Calculated properties

Compound & Space group & Case & Functional & Electron affinity [eV] & measured \\
\hline
V3O7 & C2/c & (100) surface, ending in O over O and VO, from the bulk band edges & HSE06 hybrid DFT & 5.39 & - \\
rhombohedral K$_2$LiAlF$_6$(01$\bar{1}$2) & - & top layer K, then F, from the bulk band edges & r2SCAN meta-GGA & -1.17 & - \\
silver(III) oxide(111) & Fdd2, orthorhombic & top layer O, then AgO, from the bulk band edges & HSE06 hybrid DFT & 6.16 & - \\
Sr2Ir(OH)8 & P21/c & (010) surface, ending in H over O, from the bulk band edges & r2SCAN meta-GGA & 3.53 & - \\
GaAl2P3 & Cc & (33-1) surface, ending in GaAl2P3 over GaAl2P3, from the bulk band edges & r2SCAN meta-GGA & 3.90 & - \\
indium phosphide(110) & - & top layer InP, then InP, from the bulk band edges & r2SCAN+rVV10 & 4.32 & electron affinity 4.4 eV ((110) face, derived from the photoelectric threshold) \\
NiSnTeO6 & P-31c & (0001) surface, ending in 3 O over NiTe, from the bulk band edges & r2SCAN+U & 7.89 & - \\
BaGe4O9 & P321 & (10-10) surface, ending in GeO2 over GeO2, from the bulk band edges & r2SCAN meta-GGA & 4.48 & - \\